Computed values

With PBEsol, we obtain for YTi2InC (P4/mmm) an elastic tensor component C33 of 260.6 GPa, an elastic tensor component C44 of 64.42 GPa, a Drude plasma energy ħω_p averaged over directions of 3.030 eV, an in-plane Drude plasma frequency of 2.955 eV, a Drude ħω_p (c-axis component) of 3.175 eV and a direction-averaged resistivity scaling figure of merit (ρ0λ) of 15.79 10⁻¹⁶ Ω m². Calculations on LaPtGe3 (I4mm) with HSE06 yield an elastic tensor component C33 of 169.2 GPa, an elastic tensor component C44 of 49.06 GPa, a ν (Hill average) of 0.320, a polycrystalline P-wave velocity of 4.268 km s⁻¹, a transverse wave speed cT in a polycrystalline solid of 2.197 km s⁻¹ and a Debye temperature derived from elastic moduli of 269.1 K. Calculations on Pb5SSe2Te2 (R-3m) with PBEsol yield an elastic tensor component C33 of 71.79 GPa, an elastic tensor component C44 of 47.23 GPa, a ν (Hill average) of 0.260, a polycrystalline P-wave velocity of 3.293 km s⁻¹, a transverse wave speed cT in a polycrystalline solid of 1.875 km s⁻¹ and a Debye temperature derived from elastic moduli of 200.3 K. With PBEsol, we obtain for V6CO2 (P-31m) an elastic tensor component C33 of 376.2 GPa, an elastic tensor component C44 of 135.7 GPa, a ν (Hill average) of 0.323, a polycrystalline P-wave velocity of 7.983 km s⁻¹, a transverse wave speed cT in a polycrystalline solid of 4.082 km s⁻¹ and a Debye temperature derived from elastic moduli of 623.4 K. With PBEsol, we obtain for Pd2Au2Al (I4/mmm) an elastic tensor component C33 of 194.0 GPa, an elastic tensor component C44 of 69.13 GPa, a Drude plasma energy ħω_p averaged over directions of 6.483 eV, an in-plane Drude plasma frequency of 6.425 eV, a Drude ħω_p (c-axis component) of 6.599 eV and a direction-averaged resistivity scaling figure of merit (ρ0λ) of 11.22 10⁻¹⁶ Ω m². With PBEsol, we obtain for HfCuGa (P-6m2) an elastic tensor component C33 of 196.1 GPa, an elastic tensor component C44 of 104.2 GPa, a maximum zone-centre vibrational frequency of the computational cell of 258.9 cm-1, a ν (Hill average) of 0.249, a polycrystalline P-wave velocity of 4.822 km s⁻¹ and a transverse wave speed cT in a polycrystalline solid of 2.789 km s⁻¹. Calculations on YTiN (P4/nmm) with PBEsol yield an elastic tensor component C33 of 255.9 GPa, an elastic tensor component C44 of 92.06 GPa, a ν (Hill average) of 0.242, a polycrystalline P-wave velocity of 6.933 km s⁻¹, a transverse wave speed cT in a polycrystalline solid of 4.046 km s⁻¹ and a Debye temperature derived from elastic moduli of 533.8 K. Calculations on ordered Ta0.2Nb0.8 (I4/m) with PBEsol yield an elastic tensor component C33 of 270.3 GPa, an elastic tensor component C44 of 27.54 GPa, a ν (Hill average) of 0.402, a polycrystalline P-wave velocity of 4.782 km s⁻¹, a transverse wave speed cT in a polycrystalline solid of 1.933 km s⁻¹ and a Debye temperature derived from elastic moduli of 250.8 K. Measurements on Ta0.2Nb0.8 (alloy, Im-3m) find a Debye temperature of 257 K (calorimetric, low-temperature specific heat). Calculations on KRb4CuO2Se (P4/mmm) with PBEsol yield an elastic tensor component C33 of 56.13 GPa, an elastic tensor component C44 of 6.55 GPa, a ν (Hill average) of 0.314, a polycrystalline P-wave velocity of 3.312 km s⁻¹, a transverse wave speed cT in a polycrystalline solid of 1.723 km s⁻¹ and a Debye temperature derived from elastic moduli of 184.9 K. Calculations on Zn3InAlSeS5 (R3) with PBEsol yield an elastic tensor component C33 of 112.7 GPa, an elastic tensor component C44 of 23.94 GPa, a maximum zone-centre vibrational frequency of the computational cell of 432.1 cm-1, an enthalpy of mixing ΔH_mix from the R3 end members Zn3InAlSe6 and Zn3InAlS6 of 1.600 meV atom⁻¹, a ν (Hill average) of 0.279 and a polycrystalline P-wave velocity of 4.520 km s⁻¹. With BLYP, we obtain for CdSnAsSb (R3m) an elastic tensor component C33 of 54.60 GPa, an elastic tensor component C44 of 11.23 GPa, a ν (Hill average) of 0.295, a polycrystalline P-wave velocity of 3.269 km s⁻¹, a transverse wave speed cT in a polycrystalline solid of 1.762 km s⁻¹ and a Debye temperature derived from elastic moduli of 179.3 K. With PBEsol, we obtain for NaMgAsO4 (I-4) an elastic tensor component C33 of 50.95 GPa, an elastic tensor component C44 of 19.84 GPa, a ν (Hill average) of 0.327, a polycrystalline P-wave velocity of 4.888 km s⁻¹, a transverse wave speed cT in a polycrystalline solid of 2.477 km s⁻¹ and a Debye temperature derived from elastic moduli of 332.7 K. With PBEsol, we obtain for VNb2CN2 (I4/mmm) an elastic tensor component C33 of 389.8 GPa, an elastic tensor component C44 of 115.1 GPa, a Drude plasma energy ħω_p averaged over directions of 7.461 eV, an in-plane Drude plasma frequency of 8.394 eV, a Drude ħω_p (c-axis component) of 5.105 eV and a direction-averaged resistivity scaling figure of merit (ρ0λ) of 5.600 10⁻¹⁶ Ω m². With PBEsol, we obtain for Hf2Co3Al (R-3m) an elastic tensor component C33 of 317.6 GPa, an elastic tensor component C44 of 65.19 GPa, a ν (Hill average) of 0.292, a polycrystalline P-wave velocity of 5.225 km s⁻¹, a transverse wave speed cT in a polycrystalline solid of 2.832 km s⁻¹ and a Debye temperature derived from elastic moduli of 393.4 K. Calculations on RbSbTe2 (R-3m) with PBEsol yield an elastic tensor component C33 of 47.77 GPa, an elastic tensor component C44 of 18.94 GPa, a ν (Hill average) of 0.265, a polycrystalline P-wave velocity of 3.060 km s⁻¹, a transverse wave speed cT in a polycrystalline solid of 1.731 km s⁻¹ and a Debye temperature derived from elastic moduli of 173.1 K. With HISS, we obtain for RbCd2BO3Cl2 (R32) an elastic tensor component C33 of 22.52 GPa, an elastic tensor component C44 of 5.07 GPa, a maximum zone-centre vibrational frequency of the computational cell of 1294 cm-1, a ν (Hill average) of 0.324, a polycrystalline P-wave velocity of 3.450 km s⁻¹ and a transverse wave speed cT in a polycrystalline solid of 1.759 km s⁻¹.